First-principles data

compound, symmetry, case, functional, remark, result, lab value
C15 YIr2, Fd-3m, -, LAK, -, volume 18.4 Å³/atom, volume 17.58 Å³/atom (diffraction)
Th2S3, Pnma, -, revPBE, -, volume 23.7 Å³/atom, volume 23.61 Å³/atom (diffraction)
monoclinic strontium aluminate, -, -, RPBE, -, lattice constant a 5.258 Å; lattice constant b 9.027 Å; lattice constant c 8.654 Å; cell angle β 93.52 degrees, "a = 8.447, b = 8.816, c = 5.163 Å (diffraction, on the paper's own axes)"
orthorhombic BeSiN2, Pna21, -, revPBE+D3, -, volume 8.2 Å³/atom, volume 8.36 Å³/atom (diffraction)
zincblende aluminum nitride, -, -, PBE0, -, highest phonon at Γ with LO-TO splitting 918 cm⁻¹; LO phonon at Γ 918 cm⁻¹, zone-centre LO phonon 897 cm⁻¹ (zincblende)
LaSbS₂Br₂, P2₁/c, -, r2SCAN+rVV10, -, volume 28.2 Å³/atom, volume 28.48 Å³/atom (diffraction)
Ca₃Fe₂Si₃O₁₂, Ia3̄d, -, r2SCAN+U, -, elastic constant C33 285 GPa; elastic constant C44 81.9 GPa; elastic constant C66 81.9 GPa, "C44 85 GPa (andradite, garnet, single crystal, 298 K, 96 mol% andradite)"
Eu₃In₂P₄, Pnnm, -, vdW-DF3-opt2, -, spin moment of Eu 6.71 μB, -
CsCl-type PdAl, -, -, DFT-r2SCAN, -, volume 14.3 Å³/atom, -
fluorite-type strontium chloride, -, -, optB88-vdW, without LO-TO splitting, top optical phonon 186 cm-1, -
α-alane (aluminum hydride), -, -, SCAN, -, energy of formation -0.09 eV/atom, "formation enthalpy -11.42 kJ/mol (α, 298 K)"
Cs₂HgSe₂, Pbam, -, DFT (LDA), -, volume 37.1 Å³/atom, "volume 39.83 Å³/atom (100 K, diffraction)"
ZrAu2, I4/mmm, -, BLYP, -, lattice constant a 3.684 Å; lattice constant c 8.937 Å, "a = 3.544, c = 8.732 Å (MoSi2 type)"
thallium lead iodide, Cmcm, geometry: r2SCAN-rVV10, DFT-HSE06, -, theoretical least direct gap 2.79 eV, "optical gap 2.17 eV (at an unstated temperature, by optical absorption, on a single crystal)"
alpha-SnS, Pnma, -, r2SCANh, -, electronic permittivity 10.3, "electronic permittivity 19 (single crystal, along b, 300 K, oscillator fit to polarised far-infrared reflectivity)"
orthorhombic LaFeO3, Pnma, -, vdW-DF-cx, -, energy of formation -2.56 eV/atom, formation enthalpy -1374 kJ/mol (298 K)
HgIn2Te4, I-42m, on the r2SCAN+rVV10 structure, AFQMC, "in a supercell of 7 atoms, carried to the infinite crystal by the RPA", volume 34.7 Å³/atom, HgIn2Te4 (I-4): volume 33.81 Å³/atom (diffraction)
beta-Ga2O3, C2/m, -, PBE+D3, -, electronic permittivity 4.17, electronic permittivity 3.57 (β)
LiLuF4, I41/a, -, r2SCAN+D3, -, volume 11.3 Å³/atom, -
orthorhombic osmium diboride, Pmmn, -, DFT-r2SCAN, -, cohesive energy 7.02 eV per atom, -
Tl₂CeP₂S₇, P2₁/c, -, AM05, it relaxed far from the starting structure, spin moment of Ce 0.92 μB, -
ammonium chloride phase III, -, -, PBE0, -, theoretical band gap 7.12 eV, -
rocksalt zirconium nitride, -, -, DFT-PBE, -, isotropic shear modulus 148 GPa; isotropic Young's modulus 371 GPa; isotropic Poisson's ratio 0.253; elastic constant C11 530 GPa; elastic constant C12 111 GPa; elastic constant C13 111 GPa, "shear modulus 153 GPa (rock salt, average shear modulus), Young's modulus 510 GPa (fcc), Poisson's ratio 0.25, C11 471 GPa (295 K, neutron scattering), C12 88 GPa (295 K, neutron scattering)"
Bi₆Cu₃S₁₀I, Pnma, -, vdW-DF3-opt2, -, lattice constant a 17.447 Å; lattice constant b 3.993 Å; lattice constant c 27.279 Å, "a = 17.476, b = 4.008, c = 27.391 Å (296 K, diffraction, on the paper's own axes)"
Na₃Sn₂ClF₆, R3̄c, geometry optimized with r2SCAN, G₀W₀@HSE06, -, theoretical least direct gap 6.23 eV, -
LaTi₂Al₂₀, Fd3̄m, -, DFT-PBEsol, -, energy of formation -0.25 eV/atom, -
gadolinium arsenide, Fm3̄m, -, vdW-DF2, -, spin moment of Gd 6.91 μB, -
Th₃Si₂, P4/mbm, -, r2SCAN+D4, -, volume 25.5 Å³/atom, volume 25.50 Å³/atom (diffraction)
tremolite Ca₂Mg₅Si₈O₂₂(OH)₂, -, -, PBE0, "of the electrons alone, at long wavelengths", refractive index 1.60; birefringence 0.0295, "refractive index 1.622 (tremolite, single crystal, at 589 nm, mean of the principal indices), size of the birefringence 0.027 (tremolite)"
diiron phosphide, P6̄2m, -, BEEF-vdW, -, bulk modulus 214 GPa, bulk modulus 165 GPa (powder)
ErPt₂, Fd3̄m, -, optB86b-vdW, -, lattice constant a 7.603 Å, a = 7.575 Å (diffraction)
beryllium carbide, Fm3̄m, -, rVV10, -, volume 6.8 Å³/atom, volume 6.77 Å³/atom (diffraction)